First-principles data

r2SCAN+D3(BJ) predicts that demicheleite-(Cl) (BiSCl) has a cell volume per atom of 26 Å^3/atom. As measured, BiSCl (Pnma) has a volume of 25.33 Å³/atom (diffraction).
HSE06+D3(BJ) gives rhombohedral Ge4SnSiN8 (R3m) (+1% (0001) biaxial strain) a computed min. direct gap of 2.750 eV.
DFT-PBEsol gives tetragonal TaVSe5 (I4mm) (pressurized to 1.5 GPa) a magnetic moment of 0.0 μB per atom.
GFN1-xTB (tight binding) predicts that SnSi11 (Cm) has a cell volume per atom of 23 Å^3/atom.
DFT-PBEsol predicts that trigonal SnSi4C5 (P3m1) (-0.8% (0001) biaxial strain) (remark: without LO-TO splitting) has a highest phonon wavenumber at q = 0 (without LO–TO splitting) of 924 cm^-1.
r2SCAN+D4 predicts that Ga2NAs (Cm) (-0.5% biaxial strain in the (001) plane) has a computed energy band gap of 0.0 eV.
DFT-PBEsol predicts that CsRbFe4As4 (Cmmm) has a magnetic moment of 0.3 μB per atom.
DFT-PBEsol gives hexagonal Pb4SSe3 (P-6m2) a computed min. direct gap of 1.033 eV.